GW (G0W0@r2SCAN) predicts that orthorhombic KRbSe₂Te (space group Cmc2₁) has a computed bandgap energy of 1.7 eV.
DFT-PBE gives cubic CSc₃Sn (space group Pm3̄m) a computed bandgap energy of 0.0 eV.
Experimentally, AsNaS2 (P21/c) has a band gap of 2.23 eV. hybrid DFT (HSE06) gives monoclinic AsNaS₂ (space group Cc) a computed bandgap energy of 2.2 eV.
r2SCAN+rVV10 predicts that rhombohedral BaBi₂Pb₂Sb₂ (space group R3̄m) has a computed bandgap energy of 0.0 eV.